* Ba2Bi [I4/mmm], (100) surface, 5.2 Å film: PBEsol density of electronic states g(E) within roughly 0.2 eV on either side of the Fermi level 1.621 states/eV per atom
* ZnHg4CdS6 [No. 8], point defect Zn_i⁰, 36 atoms per supercell, pure elements as reference: PET-OMAD-S (machine-learned potential) defect formation enthalpy ΔHf 0.96 eV
* Zr3HfCN3 [No. 99], (110) surface plane, d_slab = 9.1 Å: PBEsol theoretical band gap 0.00 eV
* Na2FrAsS4 [No. 121], point defect P_S, site fraction 1/16: r2SCAN+D3(BJ)-ATM net spin magnetization integrated over the cell 1 μB, highest spin magnetic moment among all atomic sites 0.435 μB
* Al2NiRu2 [No. 107]: r2SCAN lattice constant a 2.955 Å, unit-cell edge length c 14.64 Å
* V3Mo4 [R-3]: r2SCAN+SOC density of electronic states g(E) within roughly 0.4 eV on either side of the Fermi level 0.722 states/eV per atom
* BiPb2ScO6 [No. 14], (010) surface plane, d_slab = 5.8 Å: r2SCAN+rVV10 theoretical band gap 1.80 eV
* CaMoO4 [P2/c]: HSE06 theoretical band gap 4.36 eV; vs expt.: CaMoO4 (I41/a): band gap = 3.87 eV (powder, optical band gap)
* RuV15 [No. 221], point defect Fe_V (site 4 of 4), site fraction 1/30: LDA density of electronic states g(E) within roughly 0.4 eV on either side of the Fermi level 1.362 states/eV per atom
* ZrHf4S9Te [No. 156], point defect V_S⁰ (site 5 of 9), 45 atoms per supercell, pure elements as reference: optB88-vdW (remark: doubtful: it includes the strain energy of another functional's geometry) defect formation enthalpy ΔHf 4.63 eV
* Ba2SrS3 [Immm], (010) surface, 9.3 Å film: HSE06 theoretical direct band gap 3.216 eV
* NiCsF3 [No. 160], point defect Mn_Ni (site 1 of 2), site fraction 1/6: r2SCAN lattice constant a 6.142 Å, unit-cell edge length c 22.46 Å, mean distance between the dopant and its 6 nearest neighbours 2.104 Å, per-atom volume change ΔV/V0 1.292 %
* β-Nb2C: mBEEF density of electronic states g(E) within roughly 0.4 eV on either side of the Fermi level 0.454 states/eV per atom
* Au2Cu3Pd3 [No. 65]: PET-OMAD-S (machine-learned potential) Debye temperature derived from elastic moduli 267.2 K
* lithium azide (LiN3) [C2/m], (010) surface, 8.2 Å film: r2SCAN+rVV10 valence band maximum below the vacuum level 5.96 eV
* In2Te [No. 164], (0001) surface plane, d_slab = 22.1 Å: r2SCAN mean nearest-neighbour (NN) spacing 3.137 Å, film thickness measured between the outermost atomic centers 20.12 Å, minimum nearest-neighbour distance 3.125 Å